[r2SCAN meta-GGA] monoclinic InNaRb2I4 (space group P2/m, No. 10), (100) plane strained biaxially by +0.75%: atomic volume = 44.7 Å^3/atom
[DFT (PBEsol)] Zn2CdHgS3Se (space group Amm2): enthalpy of formation = -0.58 eV/atom
[r2SCAN meta-GGA] Cd5HgTe6 (space group P3m1): length of lattice vector a = 4.634 angstrom, c-axis length = 22.80 angstrom, D_calc = 5.987 g cm⁻³, average nearest-neighbour interatomic distance = 2.840 angstrom
[r2SCAN meta-GGA] Pd7Cd (space group Fm-3m) (remark: without LO-TO splitting): highest optical phonon frequency at Γ = 218 cm^-1
[r2SCAN meta-GGA] tetragonal Zr4Sc (space group I4/m, No. 87): atomic volume = 23.4 Å^3/atom
[DFT (PBEsol)] HgZn3STe3 (space group P3m1), +2.4% biaxial strain in the (10-10) plane: softest optical mode frequency at q = 0 (negative if unstable) = 23.76 cm^-1
[PBEsol+SOC] Cs2AuBr (space group Fm-3m): electron effective mass m* = 0.39 m_0
[DFT-LDA] chalcopyrite SnCdP2: atomic volume = 24.8 Å^3/atom
[r2SCAN meta-GGA] orthorhombic TiS2 (space group Pbca, No. 61): atomic volume = 17.3 Å^3/atom [lab value: TiS2 (C2/m): volume 39.12 Å³/atom (diffraction)]
[DFT (PBEsol)] LaTi2Si2C (space group P4/mmm): enthalpy of formation = -0.82 eV/atom
[r²SCANh] Ba3SiO (space group Imma), at 1.5 GPa: calculated E_g = 0.50 eV [lab value: Ba3SiO (orthorhombic inverse perovskite, Pnma) at ambient pressure: band gap 0.62 eV (ceramic, 300 K, diffuse reflectance)]
[PBEsol+D3(BJ)] tetragonal F (space group I4/m, No. 87): atomic volume = 14.2 Å^3/atom
[PET-MAD-S 1.6 (machine-learned potential)] Cd2HgSeTe2 (space group Cm) (remark: without LO-TO splitting): highest optical phonon frequency at Γ = 169 cm^-1
[HSE06 hybrid DFT] cubic V4MoSc (space group F-43m, No. 216): density of electronic states g(E) within roughly 0.2 eV on either side of the Fermi level = 1.524 states/eV per atom
[r2SCAN meta-GGA] tetragonal MoW4Nb3 (space group P4/mmm, No. 123): calculated E_g = 0.00 eV
[PBEsol+SOC] orthorhombic SnMn2O4 (space group Cmmm, No. 65): largest single-site spin moment (m_max) = 4.367 μB, magnitude of the largest atomic orbital magnetic moment = 0.002 μB